Simulation summary

Crystal	Space group	Method	Remark	Result	measured
Al1 H1 Si1 Sr1	P3m1	r2SCANh	-	average volume per atom 19.1 Å³/atom	-
Bi2 O2 S1	P4/nmm	optB86b-vdW	-	calculated VBM–CBM gap 0.92 eV	-
F4 S1 Tb2	R-3m	GGA-PBE	4f levels left out	calculated VBM–CBM gap 3.83 eV	-
B1 Cl1 Mg2 N2	C2/c	r²SCAN	-	average volume per atom 14.9 Å³/atom	B1 Cl1 Mg2 N2 (Pbca): volume = 14.26 Å³/atom (diffraction)
copper iron fluoride (CuFeF₆)	P2/c	GGA-PBE	-	E_f -1.81 eV/atom	-
calcium nickel oxide (CaNi₃O₆)	C2/m	r2SCAN+U	-	E_f -1.42 eV/atom	-
Ti4RuSi3	I4/mcm	r²SCAN	-	E_f -0.86 eV/atom	-
lutetium chromium oxide (LuCrO₃)	Pnma	HSE	-	largest atomic magnetic moment 2.41 Bohr magnetons; Js 0.00 T; FM stabilisation energy against the most favourable competing order -21 meV per magnetic atom	ordered moment = 2.76 μB (orthorhombic perovskite (GdFeO3 type), for Cr, 1.5 K, neutron powder diffraction)
Ar2 F6 Fe1 Sc1	Fm-3m	r2SCAN+U	-	E_f -2.62 eV/atom	-
barium copper rhenium oxide (Ba₂CuReO₆)	I4mm	r²SCAN	-	average volume per atom 13.7 Å³/atom	-
As1 Cs1 F4	P-42₁m	r²SCAN	-	E_f -2.56 eV/atom	-
potassium sodium aluminum arsenide (K₂NaAlAs₂)	Ibam	r²SCAN	-	E_f -0.74 eV/atom	-
Ca₂MgZn₃ intermetallic	P4₁32	r²SCAN	-	volumetric mass density 3.91 g cm⁻³; cohesion energy 1.95 eV/atom; density of states at the Fermi level 0.544 per eV per atom	-
zinc indium selenide (ZnIn₂Se₄)	P-42m	r2SCAN+rVV10	-	E_f -0.73 eV/atom	-
TlMgAlF6	F-43m	HSE	-	calculated VBM–CBM gap 6.20 eV	-
Ba5(BO3)3Cl	C2221	r²SCAN	-	E_f -3.05 eV/atom	-
sodium cobalt manganese oxide (Na₅Co₃Mn₂O₁₀)	C2/m	r²SCAN	-	largest atomic magnetic moment 2.54 Bohr magnetons; Js 0.00 T; FM stabilisation energy against the most favourable competing order -27.9 meV per magnetic atom	-
α-NaAlO₂	-	r2SCAN+rVV10	-	E_f -2.84 eV/atom	NaAlO2 (Pna21): formation enthalpy = -1133 kJ/mol (298 K)
cesium nickel fluoride (CsNiF₄)	P4/mmm	r2SCAN linear response, Monte Carlo	-	linear-response Néel temperature TN 41 K	-
cubic MnZrF₆	-	r2SCAN+U	-	E_f -3.64 eV/atom	-
scandium nickel silicide (ScNiSi)	P6₃mc	r²SCAN	-	E_f -0.83 eV/atom	-
Ba1 N8 P4 Sr1	Imm2	r²SCAN	-	average volume per atom 12.6 Å³/atom	-
manganese niobium oxide (MnNbO₄)	I4₁md	r2SCAN+rVV10	-	average volume per atom 11.0 Å³/atom	-
Co1 H1 O2	Pmn2₁	r²SCAN	-	electronic contribution to the dielectric constant 8.66	-